InGa6P7 (R3m), +2% equibiaxial strain in (0001)
functional: r2SCAN+rVV10
volume: 21.5 A^3/atom

CuGeAsTe (R3m)
functional: DFT-PBEsol
remark: without LO-TO splitting
highest Γ-point phonon frequency: 244 1/cm

MgYAlPb2 (P3m1)
functional: DFT-r2SCAN
E_f: -0.28 eV per atom

CdBiS2I (C2/m)
functional: DFT-PBEsol
volume: 26.1 A^3/atom

ordered Sn0.5Ge0.25Si0.25O2 (Cmmm)
functional: DFT-PBEsol
remark: without LO-TO splitting
highest Γ-point phonon frequency: 801 1/cm

K5AuI4 (I4/mmm)
functional: DFT (LDA)
theoretical band gap Eg: 3.02 eV

Ba2C2Te (C2/m)
functional: WC
volume: 30.1 A^3/atom

Ni2CuIn (P4/mmm)
functional: DFT-HSE06
volume: 13.1 A^3/atom

GaAl2As2P (I-4m2)
functional: DFT-PBEsol
theoretical band gap Eg: 1.29 eV

Mg2Pb3S3Se2 (R-3m), -2% equibiaxial strain in (10-10)
functional: DFT-HSE06
remark: without LO-TO splitting
highest Γ-point phonon frequency: 311 1/cm

HfGe2SiO8 (I-4m2)
functional: DFT-PBEsol
volume: 10.6 A^3/atom

LiCa2PO (P4/mmm)
functional: r2SCAN+D3(BJ)
mh* (harmonic average over directions): 0.225 m₀

Ca2CdSi (Fm-3m)
functional: vdW-DF-cx
theoretical band gap Eg: 0.00 eV

CsAgCl2 (P4/nmm)
functional: LDA+SOC
theoretical direct gap Eg,dir: 2.254 eV

gamma-GaSe (R3m)
functional: BEEF-vdW
volume: 27.3 A^3/atom
experimental value: GaSe (P63/mmc): volume 24.24 Å³/atom (diffraction)

hexagonal WC (P-6m2)
functional: HSE12+SOC
volume: 10.2 A^3/atom
experimental value: volume 10.38 Å³/atom (diffraction)

BaIr2BP (I4mm)
functional: DFT-HSE06
theoretical band gap Eg: 0.00 eV

CaLaZn3In (P3m1)
functional: DFT-r2SCAN
elastic modulus C33: 58.86 GPa
elastic modulus C44: 29.97 GPa
isotropic Poisson ratio (VRH): 0.254
polycrystalline P-wave velocity: 3.953 km/s
aggregate shear-wave velocity VS: 2.271 km/s
elastic Debye temperature θD: 261.1 K

TaNb2CN2 (Cm)
functional: DFT-PBEsol
ρ(300 K): 21.3 μΩ-cm

Pb3SnTe4 (R-3m)
functional: DFT (LDA)
remark: doubtful: it includes the strain energy of another functional's geometry
E_f: -0.31 eV per atom

Sr2Pd (Fm-3m)
functional: rev-vdW-DF2
lowest zone-centre optic mode frequency (negative when imaginary): 102.0 1/cm

Hf3PtS3Se5 (P3m1), +2% equibiaxial strain in (0001)
functional: mTASK
theoretical direct gap Eg,dir: 1.656 eV

ordered Ba0.25Sr0.5Ca0.25S (P2/m)
functional: DFT-PBEsol
static dielectric constant ε0: 13.9

CsMgBiBr6 (P312)
functional: DFT-HSE06
remark: without LO-TO splitting
highest Γ-point phonon frequency: 232 1/cm